crystal & symmetry & method & atomic volume [Å³ per atom] & measured \\
\hline
orthorhombic C₅H₈ClNO₃ & P2₁2₁2₁ & r²SCAN+rVV10 & 9.8 & volume = 10.59 Å³/atom (173 K, diffraction) \\
cubic La₆Sn₂CO & Fm3̄m & r2SCAN & 27.1 & - \\
tetragonal SrBiSb₂ & P4/mmm & r²SCAN+rVV10 & 29.7 & - \\
cubic Ba₂Sr₆RhIr & Fm3̄m & r2SCAN & 44.0 & - \\
tetragonal CaRuCuSi₂ & I4̄m2 & r2SCAN & 16.3 & - \\
trigonal LaNpO₂S & P3m1 & r2SCAN & 19.0 & - \\
orthorhombic Sr₂BiGaSe₅ & Cmc2₁ & r²SCAN+rVV10 & 27.2 & - \\
MoCoP2 & Pnma & r2SCAN & 12.7 & - \\
Ca2FeAl2Si3O12(OH) & P21/m & r²SCAN+U & 10.5 & - \\
LaMg2Al & F-43m & r2SCAN & 24.3 & - \\
trigonal Rb₂NaRhBr₆ & P3̄m1 & r²SCAN+rVV10 & 31.3 & - \\
monoclinic La₈NiAl₂ & C2/m & r2SCAN & 30.0 & - \\
rhombohedral SrEu₂(PO₄)₂ & R3̄m & r2SCAN & 12.7 & - \\
Rb2LiYbF6 & Fm-3m & r2SCAN & 15.2 & - \\
Tl2CuZnF6 & I4/mmm & r²SCAN+U & 14.2 & - \\
monoclinic CaScF₅ & C2/c & r2SCAN & 15.4 & - \\